1. delafossite PdCoO2: LDA, Reuss's bound, as under hydrostatic pressure B_0 249 GPa; vs observed: bulk modulus 224 GPa (3-layer polytype, powder, high-pressure XRD to 10 GPa)
2. jamesonite (FePb4Sb6S14): HSE06 B_0 23 GPa
3. rock-salt SrTe (Fm-3m): revPBE B_0 30 GPa; vs observed: bulk modulus 40 GPa
4. ulexite (NaCaB5O6(OH)6·5H2O): PBE+D3 B_0 40 GPa